4H-silicon carbide, (0001) plane strained biaxially by +1% / GFN1-xTB (tight binding) / cell volume per atom: 11 Å³ per atom; vs measured: unstrained SiC (R3m): volume = 10.35 Å³/atom (diffraction)
CSi$_{3}$ [P$\bar{4}$m2, tetragonal], +2.25% shear, axes [100] and [001] / PBEsol / density of electronic states g(E) within roughly 0.2 eV on either side of the Fermi level: 0.149 states/eV per atom / E$_{strain}$: 2.495 meV atom⁻¹ / shear stress: 2.434 GPa